formula & symmetry & measured & functional & electronic contribution to the dielectric constant from r2SCAN \\
\hline
tetragonal BaCuSeF & P4/nmm, #129 & - & r²SCAN & 5.47 \\
trigonal Zn₃SeS₂ & P3m1, #156 & - & r²SCAN & 5.75 \\
moissanite-6H (SiC) & - & electronic permittivity = 6.7 (6H, 300 K) & r²SCAN & 6.61 \\
cubic ordered Hg₀.₁₂₅Cd₀.₈₇₅Te & F4̄3m, #216 & - & r²SCAN & 8.12 \\
ilmenite-type MgSnO3 & R-3 & - & r²SCAN & 3.56 \\
SnS & Pnma & electronic permittivity = 14 (single crystal, along c, 300 K, oscillator fit to polarised far-infrared reflectivity) & r²SCAN & 14.85 \\
rhombohedral Mg₃In₂Se₆ & R3, #146 & - & r²SCAN & 5.33 \\
monoclinic ordered In₀.₅Ga₀.₅Br₂ & P2/c, #13 & - & r²SCAN & 3.80 \\